Formula	Space group	System	Functional	Remark	Result	experiment
intermetallic Co3Pt2Ni3	P4mm	-	PBEsol	-	atomic volume 11.7 Å³ per atom	-
intermetallic Ir2NiCu	P-6m2	-	r²SCAN	-	net magnetization 0.56 μB per atom	-
SiGe	I-4m2	-	GFN1-xTB (tight binding)	-	calculated min. direct gap 0.406 eV	-
GeSb2Te4	I-4m2	-	PET-OMAD-S (machine-learned potential)	-	atomic volume 30.6 Å³ per atom	-
Sr2HfTiO6	P4/mmm	-1.5% biaxial strain in the (100) plane	r²SCAN	-	harmonic mean of the directional hole effective masses 1.248 m0	-
MgAl2SiO6	P-3m1	(0001)-plane biaxial strain: +3%	LDA (VWN)	-	harmonic mean of the directional hole effective masses 1.280 m0	-
intermetallic YPt5	P6/mmm	-	LDA	doubtful	average DOS within approximately ±0.2 eV of the Fermi level 0.633 states/eV per atom	-
NbW3C2N2	Pmm2	+2% biaxial strain in (001), no Poisson relaxation	r²SCAN	doubtful	strain energy 23.99 meV atom⁻¹	-
TlSe-type InTlTe2	-	-	PBEsol	-	crystal density 8.085 g/cm³; average nearest-neighbor distance ⟨dNN⟩ 3.082 Å; unit cell dimension a 8.028 Å; lattice constant c 7.321 Å; average distance from the Tl site to its 4 nearest neighbors 2.972 Å	a = 8.494, c = 7.181 Å (diffraction)
CdZn3S4 (cadmium zinc sulfide)	P-43m	cell parameters taken from CdZn3Se4	r²SCAN0	-	calculated VBM–CBM gap 3.41 eV	Cd0.25Zn0.75S (alloy, P63mc): band gap 3.2 eV (film, optical absorption)
anatase HfO2	I41/amd	-	PBE	-	ΔEf -3.58 eV per atom	HfO2 (phase not stated): formation enthalpy -1110 kJ/mol
BaCO3 (barium carbonate)	R3m	-	MACE-MPA-0 (machine-learned potential)	-	atomic volume 16.1 Å³ per atom	BaCO3 (Pnma): volume 15.22 Å³/atom (diffraction)
Na2O (sodium oxide)	Fm-3m	(110)-plane biaxial strain: +1.6%	PBEsol	-	calculated min. direct gap 1.833 eV	-
intermetallic AgCuCo	P3m1	-	LDA (VWN)	not the ground state	net magnetization 0.52 μB per atom	-
Ge2STe	P4/mmm	at 3 gigapascals	rVV10	-	calculated VBM–CBM gap 0.00 eV	-
In3Ga3As4Sb2	Cm	-	r²SCAN	doubtful: it includes the strain energy of another functional's geometry	ΔEf -0.33 eV per atom	-
intermetallic WRuIrCo	Pmmm	+1.5% axial strain along [100] at fixed cross-section	optB88-vdW	-	average DOS within approximately ±0.2 eV of the Fermi level 0.556 states/eV per atom; average band velocity magnitude at EF 4.555 10⁵ m/s; strain energy 4.698 meV atom⁻¹; applied uniaxial stress (σ > 0 for tension) 7.040 GPa	-
Ti2NbVN4 (titanium niobium vanadium nitride)	Pmmm	(001)-plane biaxial strain: -2%	PET-OMAD-S (machine-learned potential)	-	atomic volume 9.2 Å³ per atom	-
WMoS3Se	P3m1	(0001)-plane biaxial strain: -1%	PBE+D3(BJ)	-	unit cell dimension a 3.151 Å; lattice constant c 12.30 Å; crystal density 7.139 g/cm³; average nearest-neighbor distance ⟨dNN⟩ 2.420 Å; shortest W nearest-neighbour distance 2.399 Å; longest W–neighbour distance in the first coordination sphere 2.520 Å	-
HfZrC2 (hafnium zirconium carbide)	P4/mmm	uniaxial strain ∥ [100]: -3%	rSCAN	-	average DOS within approximately ±0.2 eV of the Fermi level 0.120 states/eV per atom	-
In2Al2As2SbP	Pm	+2% biaxial strain in the (100) plane	HSE06	-	calculated min. direct gap 0.995 eV	-
CrTiCN	R3m	-	PBEsol	-	average band velocity magnitude at EF 2.650 10⁵ m/s; spin polarisation near the Fermi level 45.25 %; largest local magnetic moment (spin contribution) 1.625 Bohr magnetons	-
NbSnS2Se2	P3m1	-	rev-vdW-DF2	-	ΔEf -0.66 eV per atom	-
AuCuGe2	P-3m1	-	PET-MAD-S 1.6 (machine-learned potential)	-	atomic volume 17.3 Å³ per atom	-